Computed values

C$_{3}$Ca$_{3}$Se (P-6m2), ε_[0001] = -2.25%, uniaxial by rev-vdW-DF2 -> calculated band gap 1.12 eV
CaSe$_{4}$TeZn$_{4}$ (Imm2) by DD-r²SCANH+SOC -> calculated band gap 2.24 eV
YZrAs (P4/nmm) by hybrid DFT (HSE06) -> calculated band gap 0.00 eV
Rh$_{9}$Ta$_{2}$Zr (P-3m1), ε_[11-20] = +2%, uniaxial by hybrid DFT (HSE06) -> calculated band gap 0.00 eV
AuCuIn$_{2}$S$_{4}$ (I-4) by M06-2X -> calculated band gap 3.54 eV
Rb5NaSOTe (P4mm) by HISS -> calculated band gap 2.66 eV
MoNi$_{2}$Ru (C2/m) by GAM -> calculated band gap 0.00 eV
Ag$_{3}$AlGa$_{2}$O$_{6}$ (C2/m), under uniaxial strain of +2% in the [001] direction, other dimensions fixed by DFT (r2SCAN) -> calculated band gap 1.24 eV
Au$_{3}$F$_{2}$S (Immm), ε_[100] = +0.8%, uniaxial by r²SCAN+D3(BJ)-ATM -> calculated band gap 0.00 eV
cubic perovskite caesium magnesium chloride (Pm-3m) by DFT-LDA -> calculated band gap 4.18 eV; vs experiment: CsMgCl3 (P63/mmc): band gap 8.5 eV
K3NaTe2 (P-4m2) by MGGAC -> calculated band gap 3.19 eV
Rb2CdBr4 (I4/mmm), on the lattice of Rb2CrBr4 by hybrid DFT (HSE06) -> calculated band gap 3.64 eV
CsFr$_{2}$H$_{3}$ (I4/mmm), lattice fixed to that of Fr$_{2}$RbH$_{3}$ by hybrid DFT (HSE06) -> calculated band gap 2.87 eV
Cd$_{3}$Te$_{4}$Zn (I-42m) by DFT-LDA -> calculated band gap 0.81 eV
Ta2VFeCo2 (C2/m) by DFT (PBEsol) -> calculated band gap 0.00 eV
As$_{2}$BaMgSr (Cmc2$_{1}$) by DFT (r2SCAN) -> calculated band gap 1.32 eV
AlTe (Fmm2) by vdW-DF-C09 -> calculated band gap 0.78 eV
B$_{4}$Ta$_{2}$V (Immm) by SOGGA -> calculated band gap 0.00 eV
AlB$_{2}$GaP$_{4}$ (Amm2), lattice fixed to that of GaAlB$_{2}$As$_{4}$ by HSEsol -> calculated band gap 1.69 eV
H$_{6}$InLiRu (P312) by WC -> calculated band gap 1.81 eV
AcCsSeTe (R3m) by hybrid DFT (HSE06) -> calculated band gap 2.69 eV
Al$_{2}$GaInSb$_{4}$ (Cm) by DFT (PBEsol) -> calculated band gap 0.35 eV
beta-KrF2 (P42/mnm) by rVV10 -> calculated band gap 2.35 eV
Al$_{2}$C$_{4}$TaTi$_{5}$ (P-3m1) by PBEsol+DMFT -> calculated band gap 0.00 eV